compound & symmetry & case & method & remark & atomic volume [Å^3/atom] & expt. \\
\hline
L10 IrV & P4/mmm & - & PET-OMat-S (machine-learned potential) & - & 13.9 & volume = 13.79 Å³/atom (diffraction) \\
ordered Si$_{0.1}$Ge$_{0.9}$ & Imm2 & (100)-plane biaxial strain: -1.5% & Tersoff (force field) & - & 21.8 & - \\
LaFe4P12 & Im-3 & - & DFT (PBEsol) & - & 13.7 & volume = 14.13 Å³/atom (diffraction) \\
molybdenum sulfide selenide & C2/m & (100)-plane biaxial strain: -1% & GFN1-xTB (tight binding) & doubtful: it relaxed to a cell whose proportions differ from the given one's by over 8% & 18.7 & - \\
SnSiO4 & Cmmm & +0.75% biaxial strain in the (001) plane & SevenNet-0+D3(BJ) (machine-learned potential) & - & 10.2 & - \\
ilmenite-type zinc metastannate & - & - & rigid-ion Morse (force field) & - & 11.2 & - \\
manganese(II) iodide & C2/m & +1.6% [010] uniaxial strain & DFT-LDA & - & 31.1 & - \\
TiZnGa$_{2}$ & P4/mmm & +0.5% [001] uniaxial strain & PET-OMat-S (machine-learned potential) & - & 15.4 & - \\
AgIn$_{2}$Sn$_{2}$ & Fmm2 & under an applied pressure of 4 GPa & DFT (PBEsol) & - & 22.6 & - \\
Pb3Ti2SiO9 & P4/mmm & at 10 GPa & PET-OMat-S (machine-learned potential) & - & 11.3 & - \\
scandium tantalate & Pnc2 & - & PET-OMat-S (machine-learned potential) & - & 12.0 & - \\
calcium magnesium metasilicate diopside & - & (001)-plane biaxial strain: -2% & DFT (PBEsol) & - & 10.7 & unstrained CaMgSi2O6 (C2/c): volume = 10.98 Å³/atom (diffraction) \\